Calculated properties

MoTa2W3 (P4/mmm); r2SCAN+SOC; average volume per atom 16.4 Å^3/atom
B1 sodium bromide; PET-OMAD-S+D3(BJ) (machine-learned potential); average volume per atom 24.5 Å^3/atom; vs experiment: volume = 26.64 Å³/atom (diffraction)
Ru₂B₃ (P6₃/mmc, No. 194); PET-OMat-S (machine-learned potential); average volume per atom 9.5 Å^3/atom; vs experiment: volume = 9.36 Å³/atom (diffraction)
TiMgN₂ (R-3m, No. 166); r2SCAN; average volume per atom 9.8 Å^3/atom